Computed values

Calculations on MgZn5O6 in R3 with SevenNet-0 (machine-learned potential) (remark: without LO-TO splitting) yield a top optical phonon of 520 cm-1.
Calculations on LaMn2Ge2 in I4/mmm with GGA-PBE yield a density of states within about 0.2 eV of the Fermi level of 0.664 states/eV per atom, a spin polarisation near the Fermi level of -32.20 % and a largest spin moment on one atom of 2.134 μB. In experiments on LaMn2Ge2 (I4/mmm), the ordered moment is 3.13 μB (ThCr2Si2-type tetragonal, for Mn, 28 K, powder neutron diffraction).
With PET-MAD-S 1.6+D3(BJ) (machine-learned potential), we obtain for marcasite-type RuSb2 in Pnnm a shear modulus (Hill average) of 85.16 GPa, a Young's modulus (Hill average) of 206.8 GPa, a Poisson's ratio (Hill average) of 0.214, a longitudinal speed of sound in a polycrystal of 5.098 km/s, a transverse speed of sound in a polycrystal of 3.076 km/s and an elastic Debye temperature of 365.9 K. Experimentally, it has a Debye temperature of 359 K (single crystal, calorimetric, specific heat).
With PBE+D3(BJ), we obtain for AlBNP in P-6m2 (-1.6% equibiaxial strain in (0001)) (remark: doubtful) a static permittivity of 15.9.
With HSE06@PBE, we obtain for InGa3Se3S in P3m1 a calculated smallest direct gap of 1.397 eV.
Calculations on Mg2Hg3O5 in Imm2 with GGA-PBEsol yield a volume of 15.0 Å³/atom.
With GGA-PBE, we obtain for an ultrathin sheet of Ge2MoCrTe6 (biaxially strained in plane by +2%) a net moment of 0.60 μB/atom.
Calculations on RuPtNiSi6 in Imm2 with MACE-MPA-0 (machine-learned potential) yield a shear modulus (Hill average) of 23.18 GPa and a Young's modulus (Hill average) of 66.22 GPa.
With GGA-PBEsol, we obtain for Pb2TiReO6 in Fm-3m a volume of 12.3 Å³/atom.
Calculations on Y2BiO2 in I4/mmm (-0.75% biaxial strain in the (001) plane) with LDA yield a lowest optical phonon at the zone centre (negative if imaginary) of 66.36 cm⁻¹.
Calculations on YAlO3 in R3c (with the lattice vectors of ScAlO3) with GGA-PBE yield a calculated band gap of 5.11 eV.
Calculations on WMoS4 in P-6m2 (+1.2% equibiaxial strain in (0001)) with PBE+D3(BJ) yield a strain normal to the (0001) plane of -0.394 %.
With PBEsol0, we obtain for Li8TiGeO8 in Amm2 (with the lattice vectors of Li8SiGeO8) a calculated smallest direct gap of 7.103 eV.
Calculations on cubic NaBH4 in F-43m with LDA (remark: doubtful: it includes the strain energy of another functional's geometry) yield an energy relative to the P42/nmc structure of 10.17 meV/atom.
With GGA-PBEsol, we obtain for ZrTiO4 in Pc (-0.75% uniaxial deformation along [100]) (remark: doubtful) a hole mass (harmonic mean over directions) of 2.740 m_e.
With r²SCAN+D4, we obtain for In2GaPAs2 in Cm a mean electron mass of 0.05 m_e.
Calculations on HfZr2SnO8 in Pmm2 with GGA-PBE yield a volume of 11.6 Å³/atom.
With LDA, we obtain for ZrS2 in P-3m1 a shear modulus (Hill average) of 32.16 GPa, a Young's modulus (Hill average) of 78.25 GPa, an elastic constant C11 of 148.6 GPa, an elastic constant C12 of 30.83 GPa and an elastic constant C13 of 12.14 GPa.
With PET-MAD-S 1.6 (machine-learned potential), we obtain for Pb2ZrTiO6 in I4mm a volume of 13.6 Å³/atom.
With GGA-PBE, we obtain for Cd3Zn3C2Te2 in Cmm2 (+3.6% equibiaxial strain in (001)) (remark: doubtful) a density of states within about 0.2 eV of the Fermi level of 0.223 states/eV per atom.
Calculations on InGaSb2 in P3m1 with PBEsol+D3(BJ) (remark: doubtful) yield an elastic constant C44 of 19.77 GPa, a Poisson's ratio (Hill average) of 0.300, a Vickers hardness (empirical estimate) of 3.548 GPa, a longitudinal speed of sound in a polycrystal of 3.792 km/s, a transverse speed of sound in a polycrystal of 2.025 km/s and an elastic Debye temperature of 214.4 K.
Calculations on Ge5Se4Te in C2/m (at p = 1 GPa) with LDA (remark: doubtful: the gap is so narrow that the bands may be crossed or inverted) yield a calculated band gap of 0.03 eV.
Calculations on Cr3SnP in P-421m with GGA-PBEsol (remark: doubtful) yield a density of 6.940 g/cm³, a mean distance to the nearest neighbour of 2.337 Å, a lattice constant a of 5.508 Å, a lattice constant c of 4.821 Å and a mean distance from the Sn site to its 14 nearest neighbours of 2.922 Å.
Calculations on MnNbS4 in Amm2 (+2.4% equibiaxial strain in (100)) with rev-vdW-DF2 yield a longest distance from Nb to its first shell of neighbours of 2.483 Å and a strain normal to the (100) plane of -1.230 %.
Calculations on Ta6GeSi in Pm-3 (+0.5% equibiaxial strain in (110)) with GGA-PBEsol yield a density of states within about 0.2 eV of the Fermi level of 1.040 states/eV per atom, an energy relative to the unstrained cell of 0.664 meV/atom and a mean in-plane stress, positive in tension of 1.514 GPa.
With LDA, we obtain for NbTaC2 in P4/mmm (with the lattice vectors of VTaC2) a calculated band gap of 0.00 eV.
With Stillinger-Weber (force field), we obtain for an ultrathin sheet of W2MoS5Se (uniaxial strain εxx = +0.5%, x ∥ shortest lattice vector) an energy relative to the unstrained cell of 0.256 meV/atom and a uniaxial stress, positive in tension of 0.568 N/m.
Calculations on Ge4S2SeTe in Pm (+2% equibiaxial strain in (001)) with rev-vdW-DF2 yield a calculated smallest direct gap of 0.792 eV.
With GFN1-xTB (tight binding), we obtain for In5P3As2 in Cm (+2.4% uniaxial deformation along [010]) a volume of 27.3 Å³/atom.
With GGA-PBEsol, we obtain for Si in Ia-3 (+3% biaxial strain in the (001) plane) a volume of 18.8 Å³/atom. As measured, unstrained Si (Ia-3) has a volume of 18.26 Å³/atom (diffraction).
With rev-vdW-DF2, we obtain for ScGe2InTe5 in P3m1 a density of states within about 0.2 eV of the Fermi level of 0.428 states/eV per atom.
With WC, we obtain for Heusler Co2MnGa in Fm-3m a net moment of 1.02 μB/atom. In the lab, Co2MnGa (Fm-3m) shows a saturation moment per atom of 1.012 μB (L21 full Heusler (Cu2MnAl type), magnetometry).